We ran HSE06 hybrid DFT on Hf$_{2}$GaBi$_{3}$ (space group P-4m2) (-4.5% biaxial strain parallel to (001)) and found that its calculated band gap is 0.0 eV.
We ran DFT-LDA on In5N4Sb (space group I-4) and found that its calculated band gap is 0.0 eV.
We ran DFT (PBEsol) on ZrVAs (space group Fmmm) and found that its calculated band gap is 0.0 eV.
We ran HSE06 hybrid DFT on hafnium orthosilicate (space group I4$_{1}$/amd) (external pressure of 10 GPa) and found that its calculated band gap is 7.0 eV. In the lab, HfSiO4 (amorphous) at ambient pressure shows a band gap of 6.0 eV.
When Ta$_{5}$In$_{3}$ (space group Cmmm) is calculated with HSE06 hybrid DFT, the calculated band gap is 0.0 eV.
When SrAg$_{2}$SiSTe$_{3}$ (space group Cm) is calculated with r2SCAN+rVV10 (remark: doubtful: it relaxed to a cell whose proportions differ from the given one's by over 8%), the calculated band gap is 0.9 eV.
We ran DFT (PBEsol) on zinc blende aluminium nitride (+2% biaxial strain parallel to (001)) and found that its calculated band gap is 2.9 eV. Experimentally, unstrained AlN (zinc blende, F-43m) has a band gap of 5.34 eV (indirect).
We ran DFT (PBEsol) on Ga$_{3}$AlAs$_{2}$Sb$_{2}$ (space group Pmm2) (remark: doubtful: the gap is so narrow that the bands may be crossed or inverted) and found that its calculated band gap is 0.1 eV.
We ran r2SCAN meta-GGA on MgZrRu$_{4}$ (space group F-43m) and found that its calculated band gap is 0.0 eV.
When half-Heusler HfIrSb is calculated with r2SCANh, the calculated band gap is 1.9 eV.
We ran HISS on ZrTi$_{3}$Zn$_{4}$ (space group P4mm) and found that its calculated band gap is 0.0 eV.
We ran AM05 on H$_{4}$PF (space group P-43m) and found that its calculated band gap is 5.0 eV.
When In$_{2}$GaAlSb$_{4}$ (space group P-4m2) is calculated with DFT-LDA (remark: doubtful: the gap is so narrow that the bands may be crossed or inverted), the calculated band gap is 0.1 eV.
We ran LDA (VWN) on YZrIr$_{2}$Al (space group I-4m2) and found that its calculated band gap is 0.0 eV.
When LiYS$_{2}$ (space group R-3m) is calculated with DFT (PBEsol), the calculated band gap is 1.7 eV.
We ran TPSS on CaZnBi (space group I4/mmm) and found that its calculated band gap is 0.0 eV.
When scheelite-type scandium orthovanadate (space group I4$_{1}$/a) (-0.75% biaxial strain parallel to (001)) is calculated with r2SCAN+rVV10, the calculated band gap is 2.8 eV. Measurements on unstrained ScVO4 (I41/amd) find an optical gap of 3.49 eV (77 K, lowest band of the luminescence excitation spectrum).
When CsScO$_{2}$ (space group P4/nmm) (same cell size and shape as RbScO$_{2}$) is calculated with B1WC, the calculated band gap is 4.8 eV.
We ran DFT (PBEsol) on Sn$_{3}$SiGe$_{4}$ (space group Pm) and found that its calculated band gap is 0.0 eV.
We ran rMS-RPBEl on iridium monoboride (space group P6$_{3}$/mmc) and found that its calculated band gap is 0.0 eV.
When AgAuZnCl$_{4}$ (space group I-4) is calculated with HSEsol, the calculated band gap is 2.8 eV.
When Pb$_{3}$MgSe$_{2}$Te$_{2}$ (space group R3m) (same cell size and shape as Pb$_{3}$CdSe$_{2}$Te$_{2}$) is calculated with rSCAN, the calculated band gap is 0.9 eV.
We ran HSE06 hybrid DFT on Ba$_{3}$NAs (space group P6$_{3}$/mmc) and found that its calculated band gap is 1.5 eV.
We ran optB88-vdW on TiNbGaC (space group P-3m1) and found that its calculated band gap is 0.0 eV.